{"formula": "Sc₂HfS₄", "sg": "C2/m, #12", "xc": "r²SCAN+rVV10", "mean atomic volume [Å³/atom]": 19}
{"formula": "B2 YMg", "experiment": "volume = 27.65 Å³/atom (diffraction)", "xc": "r²SCAN+rVV10", "mean atomic volume [Å³/atom]": 28}
{"formula": "Pb₃Cu₈ZnO₈", "sg": "P2, #3", "xc": "r²SCAN+U", "mean atomic volume [Å³/atom]": 15}
{"formula": "kyanite (Al₂SiO₅)", "sg": "P1̄, #2", "case": "temperature: 300", "experiment": "thermal conductivity = 14.2 W/(m K) (kyanite, polycrystal, 298 K)", "xc": "Boltzmann equation in the hybrid HSE06", "mean phonon thermal conductivity at 300 K from Boltzmann transport with the HSE06 hybrid functional [W m⁻¹ K⁻¹]": 22.05, "lattice thermal conductivity along the least conductive direction at 300 K (BTE, HSE06) [W m⁻¹ K⁻¹]": 20.11, "κph anisotropy ratio (max/min, 300 K, HSE06-BTE)": 1.26, "mean relative phonon linewidth at 300 K (BTE, HSE06) [%]": 0.80, "coherence fraction κC/κL at 300 K (HSE06, BTE) [%]": 3.92}
{"formula": "Nb₆IrSi", "sg": "F4₁32, #210", "xc": "DFT (r2SCAN)", "incompressibility [GPa]": 211}
{"formula": "KCaWReO₈", "sg": "I4̄, #82", "xc": "DFT (r2SCAN)", "ρ [g/cm³]": 5.48, "ΔE vs. competing phases [meV per atom]": 23, "E_coh [eV/atom]": 5.87}
{"formula": "CsLiGaF5", "sg": "C2/c", "xc": "BSE on r²SCAN", "Li K-edge linear dichroism [Mb]": 21.80, "Bethe-Salpeter exciton binding energy Eb of the first Li 1s absorption peak [eV]": 1.9}
{"formula": "Ti₃SnO₇", "sg": "P2₁/m, #11", "xc": "DD-r²SCANH with spin-orbit coupling", "minimum direct energy gap less the fundamental gap with the dielectric-dependent hybrid DD-r²SCANH [eV]": 0.17}
{"formula": "BeAlTiO₄", "sg": "Pnma, #62", "xc": "r²SCAN+U", "theoretical minimum vertical gap between the valence and conduction bands [eV]": 1.32}
{"formula": "orthorhombic strontium hafnate", "sg": "Pnma, #62", "experiment": "shear modulus = 87.9 GPa (orthorhombic perovskite, ceramic, 298 K, 91% dense, ultrasonic pulse-echo), Young's modulus = 220 GPa (orthorhombic perovskite, ceramic, 298 K, 91% dense, ultrasonic pulse-echo)", "xc": "DFT (r2SCAN)", "modulus of rigidity [GPa]": 97, "modulus of elasticity [GPa]": 243}
{"formula": "In₃SbTe₃", "sg": "Cm, #8", "case": "(201̄) surface", "xc": "r²SCAN+rVV10", "remark": "may be polar", "surface formation energy [J/m^2]": 0.5}
{"formula": "SnGeSe2", "sg": "Cm", "xc": "DFT (r2SCAN)", "net spin moment [μB/atom]": 0.0}